Simulation summary

Formula & Space group & Case & Functional & Computed smallest direct gap [eV] & lab value \\
\hline
In2ZnGeO6 & R3 & -2.4% uniaxial deformation along [0001] & GW (G0W0@r2SCAN) & 3.567 & - \\
C8H6O4 & P-1 & at 2 GPa & HSE06+D3(BJ) & 3.670 & - \\
AlInAs2 & P3m1 & at the lattice parameters of InAlP2 & HSE06@PBE & 1.689 & - \\
Mg2PbAs2O8 & R-3 & at the lattice parameters of BaMg2As2O8 & HSE06 & 5.088 & - \\
Ge3Bi2Te6 & R-3m & shear strain of +5.4% between the [1-100] and [0001] directions & rev-vdW-DF2 & 0.568 & unstrained Ge3Bi2Te6 (R-3m): band gap = 0.24 eV (0 K, intrinsic conductivity against temperature) \\
RuO4 & C2/c & - & GW (G0W0@r2SCAN) & 5.654 & - \\
Nb6Mg3O11 & P-3m1 & biaxially strained by -0.75% in the (0001) plane & MN12-SX & 1.818 & - \\
ZrGeO4 & Cm & - & GW (G0W0@PBEsol) & 5.132 & - \\